DFT results

crystal; symmetry; case; functional; remark; result; expt.
Cs4AuCuAs2 (cesium gold copper arsenide); No. 12; at 6 GPa; r²SCAN; doubtful; static dielectric constant 11.3; -
zinc-blende ZnSe; F-43m; at 2 GPa; AFQMC; -; bulk modulus 82 GPa; ZnSe (F-43m) at ambient pressure: bulk modulus 61.8 GPa
CsCl-type CoSi; Pm-3m; -2.25% biaxial strain in the (001) plane; PET-OMat-S (machine-learned potential); without LO-TO splitting; highest zone-center phonon 282 cm⁻¹; unstrained CoSi (P213): highest zone-centre phonon 420 cm⁻¹ (single crystal, infrared reflectivity)
Hf2TiC3 (hafnium titanium carbide); No. 139; on the lattice of Hf2ZrC3; GGA-PBEsol; -; phonon-limited resistivity at 300 K 30.1 μΩ cm; -
CsNa2ScP2O8; P-3m1; -; SevenNet-l3i5 (machine-learned potential); -; "shear modulus (Hill average) 38.28 GPa; Young's modulus (Hill average) 96.34 GPa; elastic constant C11 140.5 GPa; elastic constant C12 57.17 GPa; elastic constant C13 41.88 GPa; elastic constant C33 73.45 GPa"; -
La2BiSb (lanthanum bismuth antimonide); No. 123; -; HSE; -; calculated band gap 0.00 eV; -
YAu2Ga3; P6/mmm; -; r²SCAN; -; "density 10.22 g/cm³; mean distance to the nearest neighbour 2.771 Å; lattice constant a 5.442 Å; lattice constant c 4.384 Å; mean distance from the Au site to its 6 nearest neighbours 2.697 Å"; -
intermetallic MgScZr2; No. 99; -; HSE; -; "density of states within about 0.2 eV of the Fermi level 0.842 states/eV per atom; mean Fermi velocity 2.386 10⁵ m/s"; -
intermetallic MgZrZn2; No. 38; -; DFT-LDA; -; "density of states within about 0.2 eV of the Fermi level 0.574 states/eV per atom; mean Fermi velocity 4.345 10⁵ m/s"; -
RbNaBr2 (rubidium sodium bromide); No. 166; -; HSE; -; calculated band gap 5.22 eV; -
MgAg3B (magnesium silver boride); No. 194; -; GGA-PBEsol; without LO-TO splitting; highest zone-center phonon 471 cm⁻¹; -
La2Hf2O7; Fd-3m; on the lattice of Lu2Hf2O7; r²SCAN; -; "lowest optical phonon at the zone centre (negative if imaginary) 72.57 cm⁻¹; mean electronic relative permittivity 4.408; long-wavelength refractive index (mean over directions) 2.099; birefringence (extraordinary less ordinary index) 0.000"; -
InGaAlN3 (indium gallium aluminum nitride); No. 156; at 10 GPa; r²SCAN; -; "lattice constant a 3.204 Å; lattice constant c 7.962 Å; density 5.947 g/cm³; mean distance to the nearest neighbour 1.911 Å; shortest distance from In to its first shell of neighbours 2.057 Å; longest distance from In to its first shell of neighbours 2.145 Å"; -
MgGa2GeN4; No. 121; -0.5% uniaxial strain along [001]; BEEF-vdW; -; lowest optical phonon at the zone centre (negative if imaginary) 192.2 cm⁻¹; -
Ba3BeN2O; No. 123; -; GGA-PBEsol; -; "elastic constant C13 44.56 GPa; elastic constant C33 149.3 GPa; elastic constant C44 6.01 GPa; Poisson's ratio (Hill average) 0.371"; -
Rb2Te; P4/nmm; -; DFT-LDA; -; volume 42.5 Å³ per atom; -